Simulation summary

Mo<sub>2</sub>W<sub>2</sub>TaC<sub>5</sub> (#156), at 3 GPa | PET-OMat-S (machine-learned potential) | volume 10.6 Å³/atom
ZrP<sub>2</sub>S<sub>6</sub> (#43) | DFT (PBEsol) | volume 27.4 Å³/atom
PtHfS<sub>2</sub>Te<sub>2</sub> (#6), biaxial ε<sub>∥</sub> = -1%, (001) plane | rev-vdW-DF2 | volume 23.8 Å³/atom
InF<sub>3</sub> (#221) | DFT (PBEsol) | volume 17.7 Å³/atom; vs experiment: InF3 (R-3c): volume 15.19 Å³/atom (diffraction)
sylvanite AgAuTe<sub>4</sub> | DFT (PBEsol) | volume 26.9 Å³/atom; vs experiment: volume 27.76 Å³/atom (diffraction)
CuO (P42/mmc) | SevenNet-l3i5 (machine-learned potential) | volume 11.1 Å³/atom; vs experiment: CuO (C2/c): volume 10.11 Å³/atom (diffraction)
WNbAlC (P-3m1) | DFT-LDA | volume 13.5 Å³/atom
BiSbSTe2 (R3m) | r2SCAN+rVV10 | volume 30.9 Å³/atom
galena (PbS) (#225) | PET-OMAD-S (machine-learned potential) | volume 25.7 Å³/atom; vs experiment: volume 26.15 Å³/atom (diffraction)
Co<sub>2</sub>PtZrSi<sub>4</sub> (#6), at 8 GPa | PET-OMAD-S (machine-learned potential) | volume 13.0 Å³/atom
GeZrO<sub>4</sub> (#59) | DFT (PBE) | volume 11.1 Å³/atom; vs experiment: GeZrO4 (I41/a): volume 10.41 Å³/atom (diffraction)
NbKH<sub>3</sub> (#221) | DFT (PBE) | volume 12.6 Å³/atom